formula  symmetry  case  theory  remark  result  experiment
Zn4S3Se  P3m1  +2% uniaxial strain along [0001], other dimensions held  DFT-PBE  -  conduction-band effective mass 0.16 mₑ  -
magnesium plumbide  Fm-3m  -  PBE+SOC  -  theoretical VBM–CBM gap 0.00 eV  -
KAlZr2O6  Amm2  -  DFT (LDA)  -  conduction-band effective mass 0.60 mₑ  -
InAlSe2Te  Cm  -  PBE+D3(BJ)  -  lattice parameter a 6.826 Å; cell length b 3.874 Å; lattice parameter c 9.629 Å; density 5.573 g/cm³; average nearest-neighbour interatomic distance 2.619 Å; conventional-cell β 90.29 deg  -
SnGeSi2O8  Immm  -  DFT-r2SCAN  -  d_max from Ge to its first coordination shell 1.999 Å  -
BiSbS3  -  2D slab, +0.8% biaxial strain in its plane  DFT (LDA)  without LO-TO splitting  top zone-centre optical mode 276 cm⁻¹  -
NiO8Cl2  -  sheet, +0.5% biaxial strain in its plane  RPBE+U  -  largest single-site spin moment (m_max) 1.841 μ_B  -
zirconium(IV) nitride  I-43d  -  DFT-PBEsol  -  formation energy from the elements -1.42 eV/atom  -
Sn3S4Se2  P-3m1  -1.5% biaxial strain in the (0001) plane  PBE+D3(BJ)  -  lattice parameter a 3.667 Å; lattice parameter c 17.81 Å; density 5.142 g/cm³; average nearest-neighbour interatomic distance 2.604 Å; shortest S–neighbor distance in the first coordination shell 2.582 Å; d_max from S to its first coordination shell 2.584 Å  -
Mg3Pd3As4  P-43m  -  DFT-PBEsol  doubtful  DOS near E_F (about ±0.2 eV) 0.536 states/eV per atom  -
Ga5P3As2  R3m  -  PW91  -  directionally averaged hole effective mass (harmonic mean) 0.138 mₑ  -
BaSrHfPbO6  F-43m  -  DFT-PBEsol  -  theoretical lowest direct bandgap 2.503 eV  -
HfSiC2  P63mc  -  DFT (LDA)  -  mean atomic volume 12.7 A^3/atom  -
HfCo2Si  P4/mmm  +0.5% uniaxial strain along [110]  CHGNet 0.3.0 (machine-learned potential)  doubtful: it relaxed to a cell whose proportions differ from the given one's by over 8%  energy relative to the unstrained structure 0.114 meV per atom; σ (uniaxial, tension positive) 0.552 GPa  -
Al2PAs  P3m1  -3% uniaxial strain along [0001]  GFN1-xTB (tight binding)  -  mean atomic volume 21.1 A^3/atom  -
Y3Mn8C6  Fmmm  -  DFT-PBE  -  theoretical k-mesh bandgap (can be wider than the actual bandgap, values under 0.1 eV given as 0) 0.00 eV  -
Na3NiP2O8  C2/c  -  DFT-r2SCAN  -  largest single-site spin moment (m_max) 1.510 μ_B  -
GaAlBN3  P3m1  at 12 GPa  DFT-PBE  -  volume strain ε_V -4.994 %  -
WMoS4  -  2D slab, -1.5% biaxial strain in its plane  HSEsol  -  theoretical lowest direct bandgap 2.488 eV  -
niobium  -  +1.5% biaxial strain in the (001) plane  DFT-PBEsol  -  density 8.715 g/cm³; average nearest-neighbour interatomic distance 2.844 Å; shortest Nb–neighbor distance in the first coordination shell 2.844 Å; d_max from Nb to its first coordination shell 2.844 Å; strain along the (001) plane normal -1.721 %  unstrained Nb (Im-3m): density 8.6 g/cm³ (wire)
rock-salt YP  Fm-3m  -  MACE-MPA-0 (machine-learned potential)  -  mean atomic volume 22.8 A^3/atom  volume 22.69 Å³/atom (diffraction)
WSiC2  P3m1  +1.5% biaxial strain in the (0001) plane  PET-OMat-S (machine-learned potential)  without LO-TO splitting  top zone-centre optical mode 736 cm⁻¹  -
Sn3PbTe4  Pm-3m  -  DFT-PBEsol  -  density 7.052 g/cm³; average nearest-neighbour interatomic distance 3.162 Å; lattice parameter a 6.323 Å; mean Te-site bond distance (CN = 6) 3.162 Å  -
nickel  -  +1.5% biaxial strain in the (111) plane, other dimensions held  DFT-PBEsol  -  net magnetization 0.62 μB per atom  unstrained Ni (Fm-3m): saturation moment per atom 0.62 μB (ground state)